We ran HSE06 hybrid DFT on Ag₂PbSiO₄ in I-4 (at 12 GPa) and found that its volume is 13.1 Å³ per atom.

We ran r²SCAN+rVV10 on Sc₆SeTe₈ in P3m1 (+2% biaxial strain in the (0001) plane, other dimensions held) and found that its energy relative to the unstrained cell is 6.827 meV/atom and its mean in-plane stress, positive in tension is 1.867 GPa.

Experiment gives unstrained SiO2 (P1) a volume of 14.74 Å³/atom (diffraction). When SiO₂ in P1 (+1% uniaxial strain along [100]) is calculated with HSE06 hybrid DFT, the volume is 17.2 Å³ per atom.

When HfV₂N in Cmmm (on the lattice of HfTi2N) is calculated with r2SCAN meta-GGA, the net magnetic moment is 0.22 μB per atom.